{"compound": "cubic GdHfRh₂", "space_group": "Fm-3m", "method": "r²SCAN", "volume [Å³ per atom]": 19}
{"compound": "trigonal Pt₂Al₃", "space_group": "P-3m1", "method": "r2SCAN+rVV10", "energy of formation [eV per atom]": -1.1, "experimental value": "formation enthalpy = -475 kJ/mol (quoted from the de Boer and Pretorius compilations)"}
{"compound": "orthorhombic CsTbMgTe₃", "space_group": "Cmcm", "method": "HSE", "remark": "4f levels left out", "calculated band gap [eV]": 2.3}
{"compound": "ZrNbO4F", "space_group": "P2221", "method": "HSEsol", "calculated least direct gap [eV]": 4.79, "calculated band gap with spin-orbit coupling [eV]": 4.74, "density [g/cm³]": 4.89, "energy above competing phases [meV/atom]": 43}
{"compound": "monoclinic Cu₃TaTeSe₂S", "space_group": "Cm", "method": "HSE06+D3", "net moment [μB per atom]": 0.0}
{"compound": "rhombohedral Cu₃InO₆(10-10) surface", "space_group": "R-3", "method": "r²SCAN", "surface energy [J/m²]": 0.5}
{"compound": "Li2MgCdP2", "space_group": "P-4m2", "method": "r2SCAN+rVV10", "bulk modulus [GPa]": 59}
{"compound": "orthorhombic Gd₃TaO₇", "space_group": "Cmcm", "method": "r²SCAN", "shear modulus [GPa]": 88, "Young's modulus [GPa]": 220}
{"compound": "monoclinic Ni₂GaAs", "space_group": "P2₁/c", "method": "r²SCAN", "net moment [μB per atom]": 0.0}
{"compound": "rock-salt lead selenide", "space_group": "Fm-3m", "method": "r2SCAN+rVV10", "bulk modulus [GPa]": 55, "experimental value": "bulk modulus = 47.7 GPa (cubic, from elastic constants)"}
{"compound": "triclinic In₈(AsBrF₅)(AsF₆)₇", "space_group": "P1", "method": "HSE", "calculated band gap [eV]": 3.9}
{"compound": "orthorhombic Bi₂TiO₅", "space_group": "Cmc2₁", "method": "r2SCAN+rVV10", "energy of formation [eV per atom]": -2.1}